Compound  Space group  Theory  Incompressibility [GPa]  lab value
ordered GeSe0.5S0.5  No. 26  r2SCAN+D4  27  -
YCoNiSi2  I-4m2  PBEsol  150  -
MgCu2GeO4  No. 10  PBEsol  149  -
RuMg3Y2  No. 123  r2SCAN  52  -
YTb5N4  No. 8  r2SCAN  111  -
CrO2  Pbcn  r2SCAN+rVV10  248  CrO2 (P42/mnm): bulk modulus 235 GPa (powder, high-pressure X-ray diffraction)
ordered Hf0.5Zr0.5Cl4  No. 5  r2SCAN+rVV10  24  -
AuAg2CuLi8Sb4  No. 121  r2SCAN  54  -
ZrHfBa2O6  No. 225  PBEsol  166  -
ordered W0.5Mo0.5S2  No. 59  r2SCAN+rVV10  56  -
CdCs2SiSe4  No. 29  r2SCAN+rVV10  25  -
La-123 (La-123)  -  r2SCAN  125  -
half-Heusler zirconium nickel tin  -  r2SCAN  132  -
filled skutterudite Ru4LaP12  -  r2SCAN  174  bulk modulus 172 GPa (powder, high-pressure synchrotron XRD)
Co4Ge3Sb6Se3  No. 148  r2SCAN  88  -
Ta8O  No. 139  r2SCAN  226  -
Li4ZnGa2  R-3m  r2SCAN  43  -
ordered Cs0.5K0.5I  No. 123  r2SCAN+rVV10  15  -
H-LaBO3  P21/m  r2SCAN  111  -
eulytine (bismuth orthosilicate)  -  r2SCAN  65  -
niobium diboride (NbB2)  No. 141  r2SCAN  301  -
Ga2GeO5  No. 57  r2SCAN  92  -
Li2RbI3  No. 31  r2SCAN+rVV10  13  -
Mo3GeSi5  Fmm2  PBEsol  213  -